Computed values

GeSi2O6 (C222), +1.5% uniaxial strain along [001]; DFT (LDA); computed direct gap E_g,dir 4.607 eV
hexagonal NbSiC₂ (P6₃mc); PET-OMat-S (machine-learned potential); elastic constant C44 50.93 GPa
trigonal ordered Cd₀.₅Zn₀.₅S (P3m1); DFT (PBE); computed direct gap E_g,dir 1.296 eV
rhombohedral ordered CdSe₀.₅Te₀.₅ (R3m), +1.2% isotropic strain within the (0001) plane; DFT (PBE); lowest q = 0 optical phonon frequency ν_opt (minus sign if imaginary) 31.77 cm⁻¹
orthorhombic iron niobium oxide FeNbO₄ (Cmcm); DFT (PBEsol); largest local spin magnetic moment μ_spin 3.869 μB
fluorite CaF₂, +1% isotropic strain within the (001) plane; PET-OMat-S+D3(BJ) (machine-learned potential); volume 13.9 Å^3/atom; vs experimental value: unstrained CaF2 (Fm-3m): volume 13.58 Å³/atom (diffraction)
L10 PtZn, at a pressure of 3 GPa; DFT (PBE); electronic DOS in a window of about ±0.2 eV centered on the Fermi energy 0.221 states/eV per atom; mean Fermi speed 11.48 10⁵ m/s
rhombohedral NaTiNCl (R3m); DFT (PBEsol); ΔH_f -1.27 eV atom⁻¹